HSE06 hybrid DFT gives CuBaN (C2/c) a computed smallest direct gap of 0.56 eV and a computed band gap including spin-orbit coupling of 0.56 eV.

HSE06 hybrid DFT gives melilite-type Be2La2GeO7 a computed smallest direct gap of 5.94 eV and a computed band gap including spin-orbit coupling of 5.93 eV.

DFT (PBEsol) gives Ba2LaAsO6 (Fm-3m) a computed smallest direct gap of 3.92 eV.

HSE06 hybrid DFT predicts that Sc2Si2O7 (scandium pyrosilicate) (P21/m) has a computed smallest direct gap of 6.63 eV.

HSE06 hybrid DFT gives ordered CaTe0.25S0.75 (I4/mmm) a computed smallest direct gap of 3.01 eV.

HSE06 hybrid DFT gives Tm2(SO4)3 (Pbcn) (remark: 4f levels left out) a computed smallest direct gap of 7.83 eV.

HSE06 hybrid DFT gives 2H-NbLiSe2 a computed smallest direct gap of 1.75 eV, a computed band gap including spin-orbit coupling of 1.00 eV and a calculated density of 5.99 g/cm3.

r2SCAN meta-GGA predicts that Zr5Sc2O13 (P-1) has a computed smallest direct gap of 4.44 eV.

HSE06 hybrid DFT gives AuRbTe (Pmma) a computed smallest direct gap of 1.60 eV and a computed band gap including spin-orbit coupling of 1.47 eV.

HSE06 hybrid DFT predicts that ordered Mg0.25Hg0.25Cd0.5S (Pmn21) has a computed smallest direct gap of 2.31 eV.

HSE06 hybrid DFT gives Sr6MgHfB6O18 (R-3) a computed smallest direct gap of 6.76 eV.

HSE06 hybrid DFT gives YInO3 (P63cm) a computed smallest direct gap of 3.90 eV and a computed band gap including spin-orbit coupling of 3.60 eV. In the lab, YInO3 (P63cm) shows a band gap of 3.8 eV (powder, diffuse reflectance edge).